Computed values

Compound  Space group  Functional  V/N [Å^3/atom]  measured
RhCuAl2  P4/mmm  PET-OMAD-S (machine-learned potential)  13.0  -
Bi2GaAu  P3m1  PET-OMat-S (machine-learned potential)  33.6  -
In2GaScN4  Pm  PBEsol  14.1  -
Ge-I  -  LDA  21.9  volume 22.64 Å³/atom (298 K, diffraction)